Computed values

Task: estimate the TASK result for AcGaF6 (space group R-3m, rhombohedral) (pressure: 8 GPa).
Answer: calculated smallest direct gap 9.571 eV

Task: estimate the hybrid DFT (HSE06) result for GaAl2BN4 (space group I-4, tetragonal) (pressure: 4 GPa).
Answer: calculated smallest direct gap 4.375 eV

Task: estimate the hybrid DFT (HSE06) result for TaGaSeCl4 (space group C2, monoclinic).
Answer: calculated smallest direct gap 2.707 eV

Task: estimate the DD-r2SCANH result for Sc2S2Te (space group Immm, orthorhombic).
Answer: calculated smallest direct gap 2.250 eV

Task: estimate the GFN1-xTB (tight binding) result for B3N2As (space group P3m1, trigonal) (pressure: 8 GPa).
Answer: calculated smallest direct gap 1.036 eV

Q: What does DFT-PBEsol give for pyrite-type SnO2 (uniaxial strain ∥ [111]: +0.5%)?
A: The calculated smallest direct gap is 0.889 eV.
In experiments on SnO2 (P42/mnm), the band gap is 3.6 eV (n-type).

Task: estimate the hybrid DFT (HSE06) result for wurtzite ZnTe (space group P63mc) (+2.4% biaxial strain in the (10-10) plane, other dimensions held).
Answer: calculated smallest direct gap 1.942 eV
In experiments on ZnTe (P63mc), the band gap is 2.3 eV (nanostructure, micro-photoluminescence of single nanowires at room temperature).

Task: estimate the hybrid DFT (HSE06) result for Pb6SSe3Te2 (space group Pmm2, orthorhombic).
Answer: calculated smallest direct gap 0.717 eV and hole mass (harmonic mean over directions) 0.121 m_e

Q: What does hybrid DFT (HSE06) give for Al4GeO8 (space group C2/m)?
A: The calculated smallest direct gap is 6.011 eV.

Task: estimate the mBJ result for CdHgTeSe (space group Cm).
Answer: calculated smallest direct gap 0.734 eV

Q: What does DFT (LDA) give for CdHgS2 (space group C2) (+2.4% biaxial strain in the (010) plane)?
A: The calculated smallest direct gap is 0.654 eV.

Task: estimate the RS-DDH+SOC result for PbZn4Se2Te3 (space group R3m) (on the lattice of CdZn4Se2Te3).
Answer: calculated smallest direct gap 1.446 eV

Task: estimate the DD-RSH-CAM result for LaTaO4 (space group I41/amd) (on the lattice of LaVO4).
Answer: calculated smallest direct gap 8.149 eV

Q: What does hybrid DFT (HSE06) give for K3NaSe2 (space group P-4m2, tetragonal)?
A: The calculated smallest direct gap is 3.000 eV.

Q: What does hybrid DFT (HSE06) give for galena (PbS)?
A: The calculated smallest direct gap is 0.793 eV.
Measurements on it find a smallest direct gap of 0.41 eV (rocksalt, 300 K).

Task: estimate the hybrid DFT (HSE06) result for Cd2HgS2Te (space group Imm2) (-1.5% biaxial strain in the (010) plane).
Answer: calculated smallest direct gap 0.845 eV, energy relative to the unstrained cell 3.358 meV/atom and mean in-plane stress, positive in tension -1.253 GPa

Task: estimate the TPSSh result for RbBrF6 (space group R-3m, rhombohedral) ((10-10) plane strained biaxially by -1.5%).
Answer: calculated smallest direct gap 4.982 eV

Q: What does hybrid DFT (HSE06) give for Al4PAsSb2 (space group P-4m2)?
A: The calculated smallest direct gap is 1.287 eV.

Q: What does MS2 give for KBaHgSb (space group F-43m, cubic)?
A: The calculated smallest direct gap is 1.263 eV.

Q: What does hybrid DFT (HSE06) give for Sn2Ge3S2Te3 (space group Cm, monoclinic) (uniaxial strain ∥ [100]: -0.5%)?
A: The calculated smallest direct gap is 0.804 eV, the energy relative to the unstrained cell is 0.054 meV/atom and the uniaxial stress, positive in tension is -0.145 GPa.

Task: estimate the hybrid DFT (HSE06) result for B2AsSb (space group R3m, rhombohedral).
Answer: calculated smallest direct gap 2.189 eV

Q: What does optB88-vdW give for PtSSe (space group R-3m, rhombohedral) (shear strain of +3.6% between the [1-100] and [0001] directions)?
A: The calculated smallest direct gap is 0.760 eV.

Task: estimate the DFT-PBEsol result for CN (space group Pnnm, orthorhombic) ((010) plane strained biaxially by +1.6%).
Answer: calculated smallest direct gap 4.057 eV

Task: estimate the DD-r2SCANH result for Sr2CdSe2F2 (space group P-4m2, tetragonal) (in the unit cell of Ba2CdSe2F2).
Answer: calculated smallest direct gap 3.247 eV